At the LAK level, monoclinic cupric oxide (remark: without LO-TO splitting) shows an ω$_{max}$(Γ) of 626 cm-1. When CuO (C2/c) is measured, the highest zone-centre phonon is 633.5 cm⁻¹ (monoclinic tenorite, powder, in situ Raman).

At the r2SCAN+D4 level, double perovskite barium magnesium tungstate (space group Fm$\bar{3}$m, #225) (remark: without LO-TO splitting) shows an ω$_{max}$(Γ) of 816 cm-1. In experiments on it, the highest zone-centre phonon is 817 cm⁻¹ (ordered perovskite, nu1 mode of WO6 octahedron, Raman).